Calculated properties

Formula; Space group; Case; experimental value; Method; Atomic volume [A^3/atom]
Hf2ZrCo; Cmc21; -1.6% uniaxial strain along [100]; -; r2SCAN; 19.2
beryllium germanide Be2Ge; Fm-3m; -; -; rMS-RPBEl; 13.1
titanium zirconium oxide TiZrO4; C2/m; -1.5% uniaxial strain parallel to [001]; -; r2SCAN; 13.3
C10H4Br4N2; Cc; at 6 GPa; C10H4Br4N2 (Cc) at ambient pressure: volume = 15.21 Å³/atom (110 K, diffraction); r²SCAN+D3(BJ); 12.0
cadmium tin oxide Cd2Sn3O8; C2/m; -; -; PBEsol; 13.7
barium osmium phosphide Ba2OsP2; I4/mmm; at 4 GPa; -; PBEsol; 26.6
intermetallic LaCoGa2; Cmcm; -; -; PBEsol; 19.0
C5H5ClIN; P2_1/m; -; volume = 14.63 Å³/atom (295 K, diffraction); r²SCAN+D3(BJ); 14.0